Simulation summary

rigid-ion Morse (force field) gives SrAl2ZrO6 (R32, No. 155) a mean atomic volume of 10.4 Å^3/atom.
PET-OMat-S (machine-learned potential) gives SiGe (P-3m1, No. 164) a mean atomic volume of 22.0 Å^3/atom.
PBEsol predicts that W6RhPt (P4/mmm, No. 123) ((001)-plane biaxial strain: -1%) has a mean atomic volume of 15.2 Å^3/atom.
PBEsol predicts that SrZrBi2 (R-3m, No. 166) has a mean atomic volume of 30.9 Å^3/atom.
PBE gives ZrHf3Si4 (Pm, No. 6) a mean atomic volume of 17.3 Å^3/atom.
PBEsol gives Ta3Ti2C3Si2 (R3m, No. 160) a mean atomic volume of 12.9 Å^3/atom.
r²SCAN gives Fe4P (Pm-3m, No. 221) (remark: doubtful) a mean atomic volume of 14.4 Å^3/atom.
PET-OMat-S (machine-learned potential) gives L12 Fe3Pt a mean atomic volume of 13.1 Å^3/atom. Measurements on it find a volume of 12.97 Å³/atom (diffraction).
MACE-MPA-0 (machine-learned potential) predicts that Y2Sc2InN5 (R3m, No. 160) has a mean atomic volume of 13.1 Å^3/atom.
PET-MAD-S 1.6 (machine-learned potential) gives TiCrAlC (P-3m1) (+2% biaxial strain in the (0001) plane) a mean atomic volume of 12.7 Å^3/atom.
r²SCAN gives TiWO5 (Pmn21, No. 31) a mean atomic volume of 13.2 Å^3/atom.
PET-MAD-S 1.6 (machine-learned potential) predicts that Ti3W2Al11 (P4mm) has a mean atomic volume of 15.3 Å^3/atom.
PET-OMAD-S (machine-learned potential) gives PbSnHf2O6 (P4/mmm, No. 123) (6 GPa) a mean atomic volume of 13.4 Å^3/atom.
PBE predicts that Mg2CdPb (Pmm2) (-2% biaxial strain in the (100) plane) has a mean atomic volume of 23.7 Å^3/atom.
PBE+D4 predicts that AlAg (C2/m, No. 12) ((100)-plane biaxial strain: -0.5%) has a mean atomic volume of 16.3 Å^3/atom. In experiments on unstrained AlAg (R-3m), the volume is 17.18 Å³/atom (diffraction).
rigid-ion Morse (force field) gives MgZn3O4 (Cc, No. 9) ((001)-plane biaxial strain: -1%) a mean atomic volume of 11.6 Å^3/atom.
LAK predicts that BaSrZrPbO6 (F-43m, No. 216) has a mean atomic volume of 15.4 Å^3/atom.
WC gives SiZr2TiO8 (I-4) a mean atomic volume of 10.3 Å^3/atom.
Stillinger-Weber (force field) predicts that Zn2SeS (P-4m2) (+2% biaxial strain in the (001) plane) has a mean atomic volume of 21.9 Å^3/atom.
PBEsol predicts that RuNiAl4 (R-3m, No. 166) has a mean atomic volume of 15.8 Å^3/atom.
MACE-MPA-0 (machine-learned potential) gives Zr2N2O (C2/m) a mean atomic volume of 12.6 Å^3/atom.
PBEsol predicts that BaCr2Sb2S (P4/mmm, No. 123) has a mean atomic volume of 23.4 Å^3/atom.
TPSS predicts that B1 sodium iodide has a mean atomic volume of 34.4 Å^3/atom. Experimentally, it has a volume of 33.90 Å³/atom (diffraction).
PET-MAD-S 1.6 (machine-learned potential) gives SrPd2As2 (I4/mmm) (at 4 GPa) a mean atomic volume of 19.0 Å^3/atom.